{"compound": "HfP2Sc", "space_group": "I4_1/amd", "method": "PET-OMat-S (machine-learned potential)", "single-crystal elastic constant C44 [GPa]": 52.38, "Voigt-Reuss-Hill Poisson ratio ν_VRH": 0.239, "longitudinal wave speed c_L in a polycrystal [km/s]": 5.814, "speed of sound (shear waves, polycrystal) [km/s]": 3.404, "θ_D from elastic constants [K]": 426.8}
{"compound": "CoPdPt2", "space_group": "R-3m", "method": "EAM (force field)", "single-crystal elastic constant C44 [GPa]": 57.89, "Voigt-Reuss-Hill Poisson ratio ν_VRH": 0.379, "longitudinal wave speed c_L in a polycrystal [km/s]": 4.538, "speed of sound (shear waves, polycrystal) [km/s]": 2.004, "θ_D from elastic constants [K]": 280.5}
{"compound": "PtAgBi2", "space_group": "P-3m1", "method": "PET-OMAD-S (machine-learned potential)", "single-crystal elastic constant C44 [GPa]": 26.26, "Voigt-Reuss-Hill Poisson ratio ν_VRH": 0.363, "longitudinal wave speed c_L in a polycrystal [km/s]": 2.972, "speed of sound (shear waves, polycrystal) [km/s]": 1.379, "θ_D from elastic constants [K]": 160.8}
{"compound": "ordered In0.6Ga0.4N", "space_group": "R3m", "method": "PET-OMat-S (machine-learned potential)", "single-crystal elastic constant C44 [GPa]": 56.66, "Voigt-Reuss-Hill Poisson ratio ν_VRH": 0.284, "estimated Vickers hardness (empirical correlation) [GPa]": 10.09}
{"compound": "La4Cu2O", "space_group": "I4/mmm", "method": "SevenNet-0 (machine-learned potential)", "remark": "doubtful: it relaxed to a cell whose proportions differ from the given one's by over 8%", "single-crystal elastic constant C44 [GPa]": 8.71, "Voigt-Reuss-Hill Poisson ratio ν_VRH": 0.381, "longitudinal wave speed c_L in a polycrystal [km/s]": 3.354, "speed of sound (shear waves, polycrystal) [km/s]": 1.473, "θ_D from elastic constants [K]": 167.4}
{"compound": "IrCo3Ni", "space_group": "R3m", "method": "MACE-MPA-0 (machine-learned potential)", "single-crystal elastic constant C44 [GPa]": 91.47, "Voigt-Reuss-Hill Poisson ratio ν_VRH": 0.288, "longitudinal wave speed c_L in a polycrystal [km/s]": 5.620, "speed of sound (shear waves, polycrystal) [km/s]": 3.068, "θ_D from elastic constants [K]": 445.5}
{"compound": "CoLa8Pd3", "space_group": "R-3m", "method": "MACE-MPA-0 (machine-learned potential)", "remark": "doubtful: it relaxed to a cell whose proportions differ from the given one's by over 8%", "single-crystal elastic constant C44 [GPa]": 15.71, "maximum zone-centre phonon frequency ω_max of the modelled cell [cm⁻¹]": 133.6, "Voigt-Reuss-Hill Poisson ratio ν_VRH": 0.340, "longitudinal wave speed c_L in a polycrystal [km/s]": 2.652, "speed of sound (shear waves, polycrystal) [km/s]": 1.306, "θ_D from elastic constants [K]": 136.4}
{"compound": "CMn2Sc2Si2", "space_group": "I4/mmm", "method": "PET-OMat-S (machine-learned potential)", "single-crystal elastic constant C44 [GPa]": 62.90, "Voigt-Reuss-Hill Poisson ratio ν_VRH": 0.252, "longitudinal wave speed c_L in a polycrystal [km/s]": 7.566, "speed of sound (shear waves, polycrystal) [km/s]": 4.355, "θ_D from elastic constants [K]": 597.8}
{"compound": "Pb2Si4CGe5", "space_group": "R3", "method": "PET-OMat-S (machine-learned potential)", "single-crystal elastic constant C44 [GPa]": 4.19, "maximum zone-centre phonon frequency ω_max of the modelled cell [cm⁻¹]": 771.5, "Voigt-Reuss-Hill Poisson ratio ν_VRH": 0.427, "longitudinal wave speed c_L in a polycrystal [km/s]": 3.352, "speed of sound (shear waves, polycrystal) [km/s]": 1.198, "θ_D from elastic constants [K]": 145.8}
{"compound": "BaCuAs", "space_group": "P-6m2", "method": "r2SCAN meta-GGA", "single-crystal elastic constant C44 [GPa]": 30.72, "Voigt-Reuss-Hill Poisson ratio ν_VRH": 0.231, "longitudinal wave speed c_L in a polycrystal [km/s]": 4.190, "speed of sound (shear waves, polycrystal) [km/s]": 2.477, "θ_D from elastic constants [K]": 279.3}
{"compound": "PPd4", "space_group": "I4_1/a", "method": "MACE-MPA-0 (machine-learned potential)", "single-crystal elastic constant C44 [GPa]": 38.26, "Voigt-Reuss-Hill Poisson ratio ν_VRH": 0.386, "longitudinal wave speed c_L in a polycrystal [km/s]": 4.378, "speed of sound (shear waves, polycrystal) [km/s]": 1.889, "θ_D from elastic constants [K]": 256.5, "measured": "PPd4 (amorphous): Poisson's ratio 0.416, longitudinal speed of sound 4.3 km/s (ultrasonic), transverse speed of sound 1.63 km/s (ultrasonic)"}
{"compound": "Ti7VC4", "space_group": "R3m", "method": "PET-OMat-S (machine-learned potential)", "single-crystal elastic constant C44 [GPa]": 51.21, "Voigt-Reuss-Hill Poisson ratio ν_VRH": 0.312}
{"compound": "B2NP", "space_group": "P-4m2", "method": "PET-OMat-S (machine-learned potential)", "single-crystal elastic constant C44 [GPa]": 211.0, "Voigt-Reuss-Hill Poisson ratio ν_VRH": 0.160, "estimated Vickers hardness (empirical correlation) [GPa]": 29.27, "longitudinal wave speed c_L in a polycrystal [km/s]": 12.24, "speed of sound (shear waves, polycrystal) [km/s]": 7.782, "θ_D from elastic constants [K]": 1241}
{"compound": "RhAl3S6", "space_group": "R-3", "method": "SevenNet-l3i5+D3(BJ) (machine-learned potential)", "single-crystal elastic constant C44 [GPa]": 36.02, "Voigt-Reuss-Hill Poisson ratio ν_VRH": 0.305, "longitudinal wave speed c_L in a polycrystal [km/s]": 6.176, "speed of sound (shear waves, polycrystal) [km/s]": 3.271, "θ_D from elastic constants [K]": 424.0}
{"compound": "BaGe2Rh3", "space_group": "P6/mmm", "method": "PET-OMAD-S (machine-learned potential)", "single-crystal elastic constant C44 [GPa]": 74.80, "Voigt-Reuss-Hill Poisson ratio ν_VRH": 0.286, "longitudinal wave speed c_L in a polycrystal [km/s]": 4.909, "speed of sound (shear waves, polycrystal) [km/s]": 2.686, "θ_D from elastic constants [K]": 341.0}
{"compound": "Al4Ge2La2Rh", "space_group": "I4/mmm", "method": "PET-OMAD-S (machine-learned potential)", "single-crystal elastic constant C44 [GPa]": 20.52, "Voigt-Reuss-Hill Poisson ratio ν_VRH": 0.312, "longitudinal wave speed c_L in a polycrystal [km/s]": 4.728, "speed of sound (shear waves, polycrystal) [km/s]": 2.473, "θ_D from elastic constants [K]": 301.8}
{"compound": "chalcopyrite CdGeAs2", "space_group": "I-42d", "method": "r2SCAN meta-GGA", "single-crystal elastic constant C44 [GPa]": 41.83, "Voigt-Reuss-Hill Poisson ratio ν_VRH": 0.285, "longitudinal wave speed c_L in a polycrystal [km/s]": 4.320, "speed of sound (shear waves, polycrystal) [km/s]": 2.370, "θ_D from elastic constants [K]": 267.9, "measured": "C44 43.2 GPa (single crystal), Poisson's ratio 0.315, longitudinal speed of sound 3.78 km/s, Debye temperature 253 K (single crystal)"}
{"compound": "Sr2NH", "space_group": "P-3m1", "method": "PET-OMAD-S (machine-learned potential)", "single-crystal elastic constant C44 [GPa]": 12.49, "Voigt-Reuss-Hill Poisson ratio ν_VRH": 0.243, "longitudinal wave speed c_L in a polycrystal [km/s]": 4.082, "speed of sound (shear waves, polycrystal) [km/s]": 2.377, "θ_D from elastic constants [K]": 293.9}
{"compound": "BiSiTe3", "space_group": "R-3", "method": "PET-OMAD-S+D3(BJ) (machine-learned potential)", "single-crystal elastic constant C44 [GPa]": 26.83, "Voigt-Reuss-Hill Poisson ratio ν_VRH": 0.282}
{"compound": "AgPtSc", "space_group": "P4/nmm", "method": "PET-MAD-S 1.6 (machine-learned potential)", "single-crystal elastic constant C44 [GPa]": 38.05, "Voigt-Reuss-Hill Poisson ratio ν_VRH": 0.351}
{"compound": "H2SSr2", "space_group": "P-3m1", "method": "WC", "single-crystal elastic constant C44 [GPa]": 33.22, "Voigt-Reuss-Hill Poisson ratio ν_VRH": 0.235, "longitudinal wave speed c_L in a polycrystal [km/s]": 5.014, "speed of sound (shear waves, polycrystal) [km/s]": 2.951, "θ_D from elastic constants [K]": 356.3}
{"compound": "InMnTi2", "space_group": "P4/mmm", "method": "MACE-MPA-0 (machine-learned potential)", "remark": "doubtful: it relaxed to a cell whose proportions differ from the given one's by over 8%", "single-crystal elastic constant C44 [GPa]": 28.63, "Voigt-Reuss-Hill Poisson ratio ν_VRH": 0.356, "longitudinal wave speed c_L in a polycrystal [km/s]": 4.602, "speed of sound (shear waves, polycrystal) [km/s]": 2.174, "θ_D from elastic constants [K]": 288.1}
{"compound": "Cd2HgSeTe2", "space_group": "I-4m2", "method": "r2SCAN meta-GGA", "single-crystal elastic constant C44 [GPa]": 20.32, "Voigt-Reuss-Hill Poisson ratio ν_VRH": 0.353, "longitudinal wave speed c_L in a polycrystal [km/s]": 3.152, "speed of sound (shear waves, polycrystal) [km/s]": 1.500, "θ_D from elastic constants [K]": 156.4}
{"compound": "Al5Co4Nb", "space_group": "P4/mmm", "method": "MACE-MPA-0 (machine-learned potential)", "single-crystal elastic constant C44 [GPa]": 137.4, "Voigt-Reuss-Hill Poisson ratio ν_VRH": 0.267, "longitudinal wave speed c_L in a polycrystal [km/s]": 7.269, "speed of sound (shear waves, polycrystal) [km/s]": 4.097, "θ_D from elastic constants [K]": 583.8}